Computed values

1. ordered KTa0.5Nb0.5O3 (space group Pmm2): HSE06@PBE calculated energy gap 3.79 eV [measured: KTa0.5Nb0.5O3 (alloy): band gap 3.6 eV]
2. NaNO3 (space group R32), +4.5% shear, axes [1-100] and [0001]: GGA-PBE nearest-neighbor distance averaged over all atoms 1.500 Å, shortest O–neighbor distance in the first coordination shell 1.268 Å, maximum distance from O to its first-shell neighbors 1.268 Å
3. BAs (space group P6_3/mmc), +1.5% strain applied along the [11-20] axis: rev-vdW-DF2 unit-cell parameter a 3.394 Å, crystal density 3.807 g/cc, nearest-neighbor distance averaged over all atoms 1.959 Å, shortest As–neighbor distance in the first coordination shell 1.959 Å, maximum distance from As to its first-shell neighbors 1.974 Å, average Poisson strain -0.227 % [measured: unstrained BAs (zincblende, F-43m): density 5.22 g/cm³ (300 K)]
4. ordered Ga0.5Al0.5As0.5Sb0.5 (space group R3m), -2% isotropic strain within the (0001) plane: HSE06@PBE (remark: doubtful: the step to a band edge, which was taken from another method's bands, may not hold here) calculated smallest direct gap 0.925 eV
5. BaMnPbBi (space group Imm2): PET-OMat-S (machine-learned potential) (remark: doubtful: it relaxed to a cell whose proportions differ from the given one's by over 8%) K0 30 GPa
6. MnGa2Se4 (space group I-42m): HSE06 calculated energy gap 1.80 eV [measured: MnGa2Se4 (defective chalcopyrite, I-4): band gap 2.67 eV (single crystal, 0 K, temperature-dependent optical absorption)]
7. Ni6GeSi (space group P4/mmm), -1% biaxial strain in the (001) plane: GGA-PBE average volume per atom 11.0 Å3/atom
8. MgCuO2 (space group P4mm): revTPSS calculated energy gap 0.00 eV
9. Ni3Cu3Sn2 (space group R3m), at 4.5 GPa: LDA electronic DOS in a window of about ±0.2 eV centered on the Fermi energy 0.437 states/eV per atom
10. ordered AlP0.75Sb0.25 (space group R3m), -1% strain applied along the [0001] axis: GFN1-xTB (tight binding) average volume per atom 22.1 Å3/atom
11. LaBiLu2O6 (space group Pm): CHGNet 0.3.0 (machine-learned potential) average volume per atom 14.7 Å3/atom
12. CdHgTe2 (space group Cm): r²SCAN K0 40 GPa
13. MnS (space group P6_3/mmc): PET-OMat-S (machine-learned potential) K0 43 GPa [measured: MnS (Fm-3m): bulk modulus 74 GPa (powder, X-ray diffraction in a diamond anvil cell)]
14. LaMoGe3 (space group P6_3/mmc): MACE-MPA-0 (machine-learned potential) single-crystal elastic constant C44 44.22 GPa, polycrystalline Poisson's ratio ν (Hill average) 0.303, longitudinal sound velocity vl (polycrystalline) 4.920 km s⁻¹, polycrystalline shear wave velocity 2.616 km s⁻¹, Debye temperature from elastic wave velocities 320.2 K
15. TiWO5 (space group Pmn2_1), -0.5% isotropic strain within the (001) plane: MACE-MPA-0 (machine-learned potential) average volume per atom 13.6 Å3/atom
16. B2PN, isolated sheet, in-plane εxx = εyy = -3%: GFN1-xTB (tight binding) lowest q = 0 optical phonon frequency ν_opt (minus sign if imaginary) -236.8 cm⁻¹
17. ordered Hg0.5Zn0.5S (space group P3m1), at 3 GPa: HSE06@PBE calculated smallest direct gap 1.548 eV
18. Sc4GaN5 (space group I4/mmm): PET-OMAD-S (machine-learned potential) lowest q = 0 optical phonon frequency ν_opt (minus sign if imaginary) 53.23 cm⁻¹
19. Na9Si4 (space group Cmcm): r²SCAN calculated energy gap 0.00 eV
20. NbMnSi (space group P-62m): GGA-PBEsol electronic DOS in a window of about ±0.2 eV centered on the Fermi energy 0.683 states/eV per atom, spin polarization around the Fermi energy 43.95 %, max. atomic spin moment ms 0.677 μB
21. Ir3Al (space group Pm-3m): MS2 (remark: doubtful: it includes the strain energy of another functional's geometry) E_f -0.31 eV per atom
22. WReO6 (space group P4/mmm): GGA-PBEsol average volume per atom 13.6 Å3/atom
23. MgAl2SnO6 (space group R32), at 4 GPa: optB86b-vdW calculated energy gap 1.78 eV
24. ScInAl2O6 (space group P-3m1), at 9 GPa: GGA-PBEsol hole conductivity effective mass (directional harmonic mean) 1.520 m₀
25. rutile MgF2: HSE06@PBE calculated energy gap 9.11 eV [measured: optical gap 11.8 eV (single crystal, approximate one-photon absorption edge)]
26. TiV2NbO8 (space group Cmm2), +3.38% shear, axes [001] and [100]: GGA-PBE electronic DOS in a window of about ±0.4 eV centered on the Fermi energy 0.372 states/eV per atom, spin polarization around the Fermi energy 87.87 %, max. atomic spin moment ms 1.068 μB
27. cubic BaTiO3: r²SCAN E_f -3.45 eV per atom [measured: BaTiO3 (tetragonal, P4mm): formation enthalpy -1641 kJ/mol]
28. KLaSn2O6 (space group P4/mmm): GGA-PBEsol calculated energy gap 1.46 eV
29. AgSn2 (space group I4/mmm): PET-MAD-S 1.6 (machine-learned potential) E_f 0.14 eV per atom
30. Al3NP2 (space group P3m1), -3% isotropic strain within the (0001) plane: r²SCAN calculated smallest direct gap 0.320 eV
31. ZrTi9Ge6 (space group Amm2), +1.6% biaxial strain in the (010) plane: PW91 calculated energy gap 0.00 eV
32. ordered PtPdGe0.5Si1.5 (space group Pm), +3% strain applied along the [001] axis: PET-MAD-S 1.6 (machine-learned potential) average volume per atom 15.4 Å3/atom